* ZrTa₂Fe₃ (P4/mmm), biaxially strained by +2.4% in the (001) plane: DFT-PBEsol cell volume per atom 15 Å^3/atom
* Mg₆Zr₃Sc₅ (Amm2), Amm2 atomic arrangement with 62% mixed pairs: DFT-r2SCAN cell volume per atom 23 Å^3/atom
* TaCu (Cmcm): EAM (force field) (remark: doubtful: it relaxed to a cell whose proportions differ from the given one's by over 8%) cell volume per atom 14 Å^3/atom
* ThSi2-type yttrium disilicide (I4₁/amd): vdW-DF3-opt2 cell volume per atom 19 Å^3/atom; vs lab value: YSi2 (P6/mmm): volume = 17.71 Å³/atom (diffraction)
* Ir3Pt5 (P4/mmm): DFT-PBEsol cell volume per atom 15 Å^3/atom
* CuInSb (I4mm): HSE03 cell volume per atom 22 Å^3/atom
* TiSSe₄O₁₂ (P1̄): DFT-r2SCAN cell volume per atom 14 Å^3/atom
* Hf3NiN (Cmcm): DFT-HSE06 cell volume per atom 16 Å^3/atom
* Zr₅VC₆ (C2/m), biaxially strained by -1.5% in the (001) plane: DFT-PBEsol cell volume per atom 12 Å^3/atom
* hcp tantalum (P6₃/mmc): optB88-vdW cell volume per atom 19 Å^3/atom; vs lab value: Ta (P-421m): volume = 18.41 Å³/atom (diffraction)
* CH3Cl (Cmc21), at 6 GPa: r2SCAN+D3(BJ) cell volume per atom 9 Å^3/atom
* HfZr₄C₄N (I4/mmm): SevenNet-l3i5 (machine-learned potential) cell volume per atom 13 Å^3/atom
* Co₃Si (P6₃/mmc): DFT-PBEsol cell volume per atom 10 Å^3/atom
* BaPtIrGa₂ (I4̄m2): MS0 cell volume per atom 21 Å^3/atom
* Mn₂Ir₄InAl (P4/mmm): DFT-PBEsol cell volume per atom 14 Å^3/atom
* CdBi₂S₄ (R3̄m), +1.5% [11̄00] uniaxial strain: PBEsol+D3(BJ) cell volume per atom 23 Å^3/atom
* white tin (tin): SG4 cell volume per atom 27 Å^3/atom; vs lab value: volume = 27.05 Å³/atom (diffraction)
* CoCl3 (R-3): r2SCAN+rVV10 cell volume per atom 20 Å^3/atom
* sulfur (S) (P3₂21), biaxially strained by +3% in the (112̄0) plane: MACE-MPA-0+D3(BJ) (machine-learned potential) cell volume per atom 27 Å^3/atom; vs lab value: unstrained S (Fddd): volume = 25.32 Å³/atom (diffraction)
* Ni₄AgSe₈ (F4̄3m): DFT-r2SCAN (remark: doubtful: the cells may be in different spin or electronic states, so their differences needn't come from the stated change) cell volume per atom 20 Å^3/atom
* Zr₃CrSe₈ (P3̄m1): r2SCAN+rVV10 cell volume per atom 24 Å^3/atom
* CuHgAlTe₃ (Cm): DFT-PBEsol cell volume per atom 29 Å^3/atom
* C6H3Cl3 (C2/c), at 1 GPa: rVV10 cell volume per atom 13 Å^3/atom
* Rh₃Ag₂Cu₂ (I4mm): DFT-r2SCAN cell volume per atom 14 Å^3/atom